| crystal | space group | system | experiment | method | result |
|---|---|---|---|---|---|
| WC-type molybdenum phosphide | - | biaxial ε∥ = +1%, (11-20) plane | unstrained MoP (P-6m2): band gap 0 eV (a metal, no gap) | DFT-LDA | computed band gap 0.0 eV |
| Zr6FeMg5 | Immm | - | - | r²SCAN | volume 21 Å³/atom |
| HfMnGaC | P-6m2 | no spin | - | GGA-PBEsol | density of states within about 0.2 eV of the Fermi level 0.910 states/eV per atom; energy relative to the ferromagnetic start 86.81 meV per Mn atom |
| K2LiGaF6 | Fm-3m | at 10 GPa | - | HSE | computed smallest direct gap 9.662 eV |